formula	space group	system	observed	functional	volume [Å³/atom]
hexagonal perovskite Ba5Ta4O15	-	ε_[1-100] = +0.8%, uniaxial	unstrained Ba5Ta4O15 (P-3m1): volume = 14.23 Å³/atom (diffraction)	r2SCAN	14
ZrPt2SSe5	P3m1	-	-	optB88-vdW	23